{"compound": "Fe₂CrRuO₆", "space_group": "R3, rhombohedral", "method": "r²SCAN+U", "maximum on-site magnetic moment [Bohr magnetons]": 3.88, "saturation magnetic polarisation Js [T]": 0.46, "energy change from FM to the most stable non-FM ordering [meV per magnetic atom]": -107}
{"compound": "SrMoF6", "space_group": "I4/m", "method": "r²SCAN", "maximum on-site magnetic moment [Bohr magnetons]": 1.08, "saturation magnetic polarisation Js [T]": 0.00, "energy change from FM to the most stable non-FM ordering [meV per magnetic atom]": -1}
{"compound": "BeMnCl₄", "space_group": "Pc, monoclinic", "method": "r²SCAN+U", "maximum on-site magnetic moment [Bohr magnetons]": 4.37, "saturation magnetic polarisation Js [T]": 0.00, "energy change from FM to the most stable non-FM ordering [meV per magnetic atom]": -1}
{"compound": "cubic double perovskite lanthanum cobalt manganite", "space_group": "Fm3̄m, cubic", "method": "GGA-PBE", "maximum on-site magnetic moment [Bohr magnetons]": 2.67, "saturation magnetic polarisation Js [T]": 0.41, "spin polarization ratio at the Fermi energy (absolute value) [%]": 11, "energy change from FM to the most stable non-FM ordering [meV per magnetic atom]": 313, "measured": "La2CoMnO6 (P21/c): saturation moment per atom = 0.568 μB (powder, 5 K, vibrating-sample magnetometry at 5 T)"}
{"compound": "Mn3IrH", "space_group": "P-4m2", "method": "r²SCAN", "maximum on-site magnetic moment [Bohr magnetons]": 3.27, "saturation magnetic polarisation Js [T]": 0.00, "spin polarization ratio at the Fermi energy (absolute value) [%]": 0.0, "energy change from FM to the most stable non-FM ordering [meV per magnetic atom]": -346.2}
{"compound": "Mn₇O₈", "space_group": "I4/mmm, tetragonal", "method": "PBE+U", "maximum on-site magnetic moment [Bohr magnetons]": 4.15, "saturation magnetic polarisation Js [T]": 0.00, "spin polarization ratio at the Fermi energy (absolute value) [%]": 0.0, "energy change from FM to the most stable non-FM ordering [meV per magnetic atom]": -54}
{"compound": "EuHfO₃", "space_group": "R3̄c, rhombohedral", "method": "r²SCAN", "maximum on-site magnetic moment [Bohr magnetons]": 6.73, "saturation magnetic polarisation Js [T]": 1.20, "energy change from FM to the most stable non-FM ordering [meV per magnetic atom]": 1}
{"compound": "ScFe₃Co₂", "space_group": "P6/mmm, hexagonal", "method": "GGA-PBE", "maximum on-site magnetic moment [Bohr magnetons]": 2.33, "saturation magnetic polarisation Js [T]": 1.36, "spin polarization ratio at the Fermi energy (absolute value) [%]": 49, "energy change from FM to the most stable non-FM ordering [meV per magnetic atom]": 72.5}
{"compound": "Rb₂FeVO₅", "space_group": "P2₁, monoclinic", "method": "r²SCAN", "maximum on-site magnetic moment [Bohr magnetons]": 3.52, "saturation magnetic polarisation Js [T]": 0.00, "energy change from FM to the most stable non-FM ordering [meV per magnetic atom]": -291.7}
{"compound": "MnNi₆BeTe", "space_group": "Amm2, orthorhombic", "method": "r²SCAN+rVV10", "remark": "the magnetic order is undecided", "maximum on-site magnetic moment [Bohr magnetons]": 3.56, "saturation magnetic polarisation Js [T]": 0.62, "spin polarization ratio at the Fermi energy (absolute value) [%]": 18, "energy change from FM to the most stable non-FM ordering [meV per magnetic atom]": 1}
{"compound": "Co₃V₃O₈", "space_group": "R3̄m, rhombohedral", "method": "r²SCAN", "remark": "the magnetic order is undecided", "maximum on-site magnetic moment [Bohr magnetons]": 2.58, "saturation magnetic polarisation Js [T]": 0.32, "spin polarization ratio at the Fermi energy (absolute value) [%]": 100, "energy change from FM to the most stable non-FM ordering [meV per magnetic atom]": -80}
{"compound": "ZnFe2Cr3O8", "space_group": "R-3m", "method": "r²SCAN", "maximum on-site magnetic moment [Bohr magnetons]": 3.47, "saturation magnetic polarisation Js [T]": 0.00, "spin polarization ratio at the Fermi energy (absolute value) [%]": 100, "energy change from FM to the most stable non-FM ordering [meV per magnetic atom]": -107}
{"compound": "K₂Ag₂F₉", "space_group": "C2/m, monoclinic", "method": "r²SCAN", "maximum on-site magnetic moment [Bohr magnetons]": 0.38, "saturation magnetic polarisation Js [T]": 0.00, "energy change from FM to the most stable non-FM ordering [meV per magnetic atom]": -2}
{"compound": "Mn3GaN", "space_group": "P4/mmm", "method": "r²SCAN", "maximum on-site magnetic moment [Bohr magnetons]": 3.43, "saturation magnetic polarisation Js [T]": 0.00, "spin polarization ratio at the Fermi energy (absolute value) [%]": 0.0, "energy change from FM to the most stable non-FM ordering [meV per magnetic atom]": -158, "measured": "Mn3GaN (cubic, Pm-3m): ordered moment = 2.34 μB (for Mn, 4.2 K)"}
{"compound": "Sr₂BiRuO₆", "space_group": "P2₁/c, monoclinic", "method": "r²SCAN", "maximum on-site magnetic moment [Bohr magnetons]": 1.61, "saturation magnetic polarisation Js [T]": 0.00, "energy change from FM to the most stable non-FM ordering [meV per magnetic atom]": -24}
{"compound": "CrRuF₈", "space_group": "P1̄, triclinic", "method": "r²SCAN+rVV10", "maximum on-site magnetic moment [Bohr magnetons]": 1.65, "saturation magnetic polarisation Js [T]": 0.00, "energy change from FM to the most stable non-FM ordering [meV per magnetic atom]": -16}